Formula, Symmetry, Case, Method, Result, measured
WCo, P63/mmc, "(10-10) surface, 12.4 Å film", DFT-r2SCAN, density of states N(E) averaged over approximately EF ± 0.2 eV 0.850 states/eV per atom, -
Bi3InSe6, Cmc21, "Ga substituting for In, 1 in 4", DFT-PBEsol, calculated largest spacing between adjacent energy levels near the Fermi level 0.857 eV; calculated ε(lowest unoccupied) − ε(highest occupied) 0.857 eV, "Bi1.5In0.5Se3 (alloy, R-3m): band gap 0.6 eV (film, optical)"